Within BLYP, Mg₂Co₂Si₃ [C2/m, #12] is found to have a theoretical band gap of 0.0 eV. Within evGW0@r²SCAN, Ba₂Bi₂O₇ [C2/m, #12] (-3.6% biaxial strain in the (010) plane, other dimensions held) is found to have a theoretical lowest direct bandgap of 3.632 eV. Within RPA@r²SCAN, TaSnS₂Se₂ [P-3m1, #164] (remark: doubtful: it includes the strain energy of another functional's geometry) is found to have an enthalpy of formation of -0.7 eV/atom. Within HSE06, tetragonal YC2 [I4/mmm] (-2% uniaxial strain along [110]) is found to have a theoretical band gap of 0.0 eV. Experiment gives unstrained YC2 (CaC2 type (C11a), body-centred tetragonal, I4/mmm) a band gap of 0 eV (a metal, no gap). Within r2SCAN, Cu₂Sn₂PBi₃ [C2, #5] is found to have a length of lattice vector a of 12.68 Å, a b-axis length of 6.547 Å, a unit-cell parameter c of 5.867 Å, a ρ of 7.368 g cm⁻³, a mean nearest-neighbour distance of 2.476 Å and an interaxial angle β in the conventional cell of 108.9 °. AuAl [P2₁/m, #11] (+1% uniaxial strain along [001]) was studied in PET-OMAD-S (machine-learned potential) (remark: doubtful: it relaxed to a cell whose proportions differ from the given one's by over 8%), where its average volume per atom equals 17 Å^3/atom. RhCo3Ni2Ga6 [I4/mmm] was studied in HSE06, where its DOS within ~0.4 eV of EF equals 0.216 states/eV per atom, its spin polarization near the Fermi level equals 0.98 % and its maximum atom-resolved spin moment equals 1.642 μ_B. wurtzite CdTe [P63mc] (+3.6% shear strain between [11-20] and [1-100]) was studied in DSH, where its theoretical band gap equals 1.6 eV. When CdTe (wurtzite, P63mc) is measured, the band gap is 1.53 eV (nanostructure, micro-photoluminescence). pyrite-type PtP₂ was studied in optB88-vdW, where its average volume per atom equals 16 Å^3/atom. In experiments on it, the volume is 15.40 Å³/atom (diffraction). Within r2SCAN, Ga₆IrTeSe [P-62m, #189] is found to have an energy relative to the P-62c ordering of 1.222 meV per atom. Within rev-vdW-DF2, WMo₂Se₄Te₂ [P3m1, #156] (remark: doubtful) is found to have an effective mass of electrons of 0.74 m_e. In₄NP₂Sb [P3m1, #156] (P3m1 order with 30% unlike pairs) was studied in r2SCAN, where its ρ equals 5.432 g cm⁻³, its mean nearest-neighbour distance equals 2.443 Å, its length of lattice vector a equals 4.107 Å and its unit-cell parameter c equals 27.50 Å. Li₂CdGe [Fm-3m, #225] was studied in LDA, where its average volume per atom equals 15 Å^3/atom. Within MACE-MPA-0 (machine-learned potential), TaNbZr2Ti4As4 [Amm2] is found to have an arithmetic mean of the Voigt and Reuss shear moduli of 73.46 GPa, a Hill Young's modulus EH of 192.6 GPa, a Poisson's ratio (Hill) of 0.311, an aggregate compressional wave velocity VP of 5.846 km/s, a polycrystalline shear wave velocity of 3.063 km/s and a Debye temperature from elastic wave velocities of 398.7 K. Cd2HfZrN4 [P2/m] (on the lattice of Mg2HfZrN4) was studied in HISS+SOC, where its theoretical band gap equals 3.4 eV. B₆NP₄As [P3m1, #156] (at 10 GPa) was studied in PBEsol (remark: doubtful: the gap is so narrow that the bands may be inverted), where its orientationally averaged effective hole mass (harmonic average) equals 0.344 m_e.